Computed values

lithium gallate (LiGaO2) in No. 33 | revPBE | a-axis length 5.507 Å | b 6.511 Å | c lattice constant 5.140 Å [expt.: a = 5.406, c = 5.013 Å (on the paper's own axes)]
cubic Laves phase GdPt2 | DFT-r2SCAN | mean atomic volume 19 Å³ per atom [expt.: volume = 18.54 Å³/atom (diffraction)]
A15 V3Sn in No. 223 | rev-vdW-DF2 | mean atomic volume 15 Å³ per atom [expt.: volume = 15.39 Å³/atom (diffraction)]
B2 ScRh in Pm-3m | SCAN | E_form -1.2 eV atom⁻¹ [expt.: formation enthalpy = -189 kJ/mol]
hP12-tungsten diboride in No. 194 | AM05 | mean atomic volume 9 Å³ per atom [expt.: volume = 8.91 Å³/atom (diffraction)]
Ti5Si3 in P63/mcm | LAK | net spin moment 0.0 μ_B/atom
spinel mercury chromium selenide | OFR2 | E_form -0.6 eV atom⁻¹
epsilon-tellurium tetraiodide | vdW-DF3-opt2 | theoretical band gap 1.3 eV